tetragonal Sr₂SeF₂ (I4/mmm); HSE06 (remark: doubtful); hole mass (harmonic mean over directions): 0.819 m_e
rhombohedral PbHfAlNaO₆ (R3); LDA; formation energy: -2.64 eV/atom
monoclinic Sn₂Te₅ (C2/m); PET-MAD-S 1.6 (machine-learned potential) (remark: without LO-TO splitting); highest zone-center phonon frequency: 178 cm-1
cubic Ag₃Ir (Pm3̄m); r2SCAN-L (remark: doubtful); density of states within about 0.2 eV of the Fermi level: 0.791 states/eV per atom; mean Fermi velocity: 4.383 10⁵ m/s
AgAl3P2Se2 (P-4m2); PET-OMAD-S (machine-learned potential); bulk modulus: 70 GPa
hexagonal ordered Ta₀.₈Nb₀.₂N (P6̄m2); SevenNet-l3i5 (machine-learned potential); lowest optical phonon at the zone centre (negative if imaginary): 74.57 cm⁻¹
monoclinic MoTaHf₂S₄Se₄ (C2/m); HSE06+D3(BJ) (remark: not the ground state); net magnetic moment: 0.24 μB/atom
rhombohedral BiRbSeTe (R3m); PBEsol (remark: doubtful); static dielectric constant: 29.1
tetragonal CoTa₂ (I4/mcm); PBEsol; phonon-limited resistivity at 300 K: 38.5 μΩ cm
hexagonal AlInCa (P6̄2m); PET-OMat-S (machine-learned potential); elastic constant C44: 32.18 GPa; Poisson's ratio (Hill average): 0.288; longitudinal speed of sound in a polycrystal: 4.172 km/s; transverse speed of sound in a polycrystal: 2.275 km/s; elastic Debye temperature: 257.4 K
trigonal Hg₂CdMgTe₄ (P3m1); r2SCAN; calculated band gap: 0.37 eV
rhombohedral RhLaH₆ (R3̄m); r2SCAN; formation energy: -0.54 eV/atom
Cd5S4Te (P3m1); r2SCAN; formation energy: -0.74 eV/atom
trigonal cerium oxyselenide (Ce₂O₂Se) (P3̄m1); MACE-MPA-0 (machine-learned potential); lowest optical phonon at the zone centre (negative if imaginary): 99.49 cm⁻¹
rhombohedral Sb₂S₂Se (R3̄m), biaxially strained by -2.25% in the (0001) plane, cell otherwise fixed; LDA (VWN); calculated smallest direct gap: 0.488 eV; vs measured: Sb2S2Se (alloy, Pnma): band gap 1.42 eV (film, optical transmission)
orthorhombic Mg₂ScTi₃C₂Sn₂ (Fmmm); r2SCAN; mean distance from Ti to its 2 nearest neighbours: 2.134 Å
Pb4Bi2O (I4/mmm), on the lattice of Ca4Bi2O; HISS+SOC; calculated band gap: 0.00 eV
tetragonal ZnCu₂O₄ (I4₁/amd); PBEsol; lowest optical phonon at the zone centre (negative if imaginary): 85.91 cm⁻¹; mean lattice thermal conductivity at 300 K: 19.47 W/(m K); lattice thermal conductivity across the c axis at 300 K: 26.59 W/(m K); lattice thermal conductivity along the c axis at 300 K: 5.240 W/(m K); mean lattice thermal conductivity at 300 K with a single isotope of each element: 20.13 W/(m K)
SnSiP2 (I-42d); vdW-DF; volume: 24.0 Å³/atom
In4GaP5 (I-4), -4.5% uniaxial strain along [100], other dimensions held; MACE-MPA-0 (machine-learned potential); energy relative to the unstrained cell: 18.18 meV/atom; uniaxial stress, positive in tension: -5.236 GPa
cubic niobium monocarbide (NbC) (Pm3̄m); optB88-vdW; volume: 14.0 Å³/atom; vs measured: NbC (Fm-3m): volume 11.16 Å³/atom (diffraction)
trigonal Be₆S₅O (P31m), (0001) in-plane biaxial strain of +1.6%; PBEsol+D3(BJ); volume: 12.7 Å³/atom
rhombohedral AgTcF₆ (R3̄); WC; formation energy: -1.93 eV/atom
BaHgSe2 (Amm2), -1% uniaxial strain along [100]; r2SCAN+D3(BJ)+SOC; energy relative to the unstrained cell: 0.510 meV/atom; uniaxial stress, positive in tension: -0.525 GPa
tetragonal NiPt₂Ti (I4̄m2); PBEsol; resistivity times mean free path, ρλ (in the basal plane): 17.74 10⁻¹⁶ Ω m²; resistivity times mean free path, ρλ (along c): 12.78 10⁻¹⁶ Ω m²
monoclinic Bi₂GaInS₂ (Cm); r2SCAN+D3(BJ); lattice constant a: 12.18 Å; lattice constant b: 3.978 Å; lattice constant c: 7.701 Å; density: 6.455 g/cm³; mean distance to the nearest neighbour: 2.541 Å; β of the conventional cell: 113.2 °
hexagonal Ag₆Mg₄SrBa (P6/mmm), (101̄0) in-plane biaxial strain of +1.5%; r2SCAN (remark: doubtful); energy relative to the unstrained cell: 3.004 meV/atom
tetragonal Ga₃B₄P₇ (I4̄m2), at p = 3 GPa; r2SCAN (remark: without LO-TO splitting); highest zone-center phonon frequency: 734 cm-1
Ga3AlSb2PN (Pm); r2SCAN; density of states within about 0.4 eV of the Fermi level: 0.093 states/eV per atom; highest zone-centre vibration of the computed cell: 512.3 cm⁻¹; energy of mixing from Ga3AlSb3N and Ga3AlP3N in the Pmm2 structure: 14.19 meV/atom
scheelite-type yttrium orthovanadate; PBEsol (remark: without LO-TO splitting); highest zone-center phonon frequency: 830 cm-1; vs measured: highest zone-centre phonon 829 cm⁻¹ (Raman)
α-titanium (P6₃/mmc), ε_[112̄0] = -1%, uniaxial; HSE06 (remark: without LO-TO splitting); highest zone-center phonon frequency: 179 cm-1
trigonal CuCd₂Pt₃ (P3̄m1); HISS; calculated band gap: 0.00 eV